Simulation summary

Within r2SCAN+U+rVV10, a (021)-oriented surface of La₄PtO₈ (C2/m, No. 12) is found to have a specific surface energy of 1.16 J m-2. Within r2SCAN+U, Zn₂CoTeO₆ (R3, No. 146) is found to have a formation energy from the elements of -1.45 eV/atom. Within r2SCAN meta-GGA, Dy₃Co₃Cu (Cmcm, No. 63) (remark: 4f moments left out) is found to have a total magnetic moment per atom of 0.00 μB per atom. Within r2SCAN+rVV10, AlPO4 (P21) is found to have a ρ of 2.31 g cm⁻³, a signed distance to the hull of all other phases (positive above) of 23 meV per atom and an atomisation energy per atom of 5.97 eV/atom. Experiment gives AlPO4 (berlinite, P3121) a density of 2.64 g/cm³. Within r2SCAN meta-GGA, Mg₅Pd₆Bi (Cmmm, No. 65) (remark: with spin-orbit coupling) is found to have a signed distance to the hull of all other phases (positive above) of 35 meV per atom. Within r2SCAN meta-GGA, Ti₃SnC (Pm3̄m, No. 221) is found to have a cell volume per atom of 15.2 Å^3/atom. Fe₂₃O₂₅ (P1̄, No. 2) was studied in r2SCAN+U, where its incompressibility equals 170 GPa. In experiments on Fe0.92O (alloy, NaCl structure (B1), Fm-3m), the bulk modulus is 147 GPa (298 K, isothermal, hydrostatic in neon, pressure derivative fixed at 4, x-ray diffraction compression). Within DD-RSH-CAM with spin-orbit coupling, Cd₂SeS (P3m1, No. 156) is found to have a calculated E_g^dir − E_g (DD-RSH-CAM) of 0.00 eV. Within r2SCAN meta-GGA, Hf₂Zr₂O (Cmce, No. 64) is found to have a cell volume per atom of 18.7 Å^3/atom. Within DFT (PBEsol), a (321)-oriented surface of Ti₆PtSb (Pm3̄, No. 200) is found to have a specific surface energy of 2.18 J m-2. Ta₇Nb₈C₁₆Bi (P1̄, No. 2) was studied in r2SCAN meta-GGA, where its incompressibility equals 296 GPa. The (211) surface of ScNi4Zn (F-43m) (no spin) was studied in RPBE, where its specific surface energy equals 1.69 J m-2. Ti₅Pt (Cmmm, No. 65) was studied in r2SCAN meta-GGA, where its incompressibility equals 135 GPa. A (001)-oriented surface of FeGaAl (P4/nmm, No. 129) was studied in r2SCAN meta-GGA, where its specific surface energy equals 1.18 J m-2. bct In (spin-unpolarized) was studied in r2SCAN meta-GGA, where its calculated E_gap equals 0.00 eV. Measurements on In (I4/mmm) find a band gap of 0 eV (a metal, no gap). Ti6GeN (R-3m) was studied in r2SCAN meta-GGA, where its formation energy from the elements equals -0.71 eV/atom. Dy₂CdTe₄ (Fd3̄m, No. 227) was studied in HSE06 hybrid DFT (remark: 4f levels left out), where its calculated E_gap equals 0.62 eV. LiAg₇Cd₄Si₄Te₈Se₈ (P1, No. 1) was studied in G0W0 with spin-orbit coupling, where its calculated E_gap equals 1.47 eV. The (110) surface of YNi4Si (Cmmm) was studied in the study of adsorption in BEEF-vdW (on RPBE's structures), where its σ_BEEF-vdW(ΔE_ads(O)) equals 0.34 eV, its σ_BEEF-vdW(ΔE_ads(C)) equals 0.33 eV and its σ_BEEF-vdW(ΔE_ads(C) − ΔE_ads(O)) equals 0.55 eV. Within r2SCAN+rVV10, TlBC₄N₄ (I4₁/a, No. 88) is found to have a calculated E_gap of 5.09 eV. Within r2SCAN meta-GGA, δ-TaN (Fm-3m) is found to have an incompressibility of 354 GPa. As measured, TaN (P-6m2) has a bulk modulus of 369 GPa (powder, synchrotron XRD in a diamond anvil cell to 41 GPa). Within r2SCAN meta-GGA, Pt₂Au₃ (R3̄m, No. 166) is found to have a formation energy from the elements of 0.02 eV/atom. Ge₁₅TcTe₈Se₈ (P1, No. 1) was studied in r2SCAN meta-GGA, where its largest atomic magnetic moment equals 3.27 Bohr magnetons, its magnetic polarization J equals 0.00 T and its energy by which FM order is favored over the best competing order equals -21 meV per magnetic atom. Pr₂NBrCl₂ (Ibam, No. 72) was studied in r2SCAN+rVV10, where its formation energy from the elements equals -2.33 eV/atom.